Calculated properties

We ran r²SCAN on HfSiO4 (space group I41/amd) (temperature: 300) and found that its lattice thermal conductivity along the c axis at 300 K (BTE, r2SCAN) is 22.22 W/m·K and its ratio of lattice thermal conductivity to coefficient of linear thermal expansion at 300 K (r2SCAN) is 7.23 MW/m. Experiment gives it a thermal conductivity of 11 W/(m K) (polycrystal, 295 K).
We ran r²SCAN+D4 on GeS (space group Cmc21) (temperature: 300) and found that its lattice thermal conductivity along the c axis at 300 K (BTE, r2SCAN) is 5.28 W/m·K. Measurements on GeS (Pnma) find a thermal conductivity of 2 W/(m K) (single crystal, 298 K, approximate).
When K2NiH4 (space group I4/mmm) (temperature: 300) is calculated with r²SCAN, the lattice thermal conductivity along the c axis at 300 K (BTE, r2SCAN) is 3.89 W/m·K.
We ran r²SCAN on Tl2Pb3O4 (space group C2/c) (temperature: 300) and found that its lattice thermal conductivity along the c axis at 300 K (BTE, r2SCAN) is 1.22 W/m·K.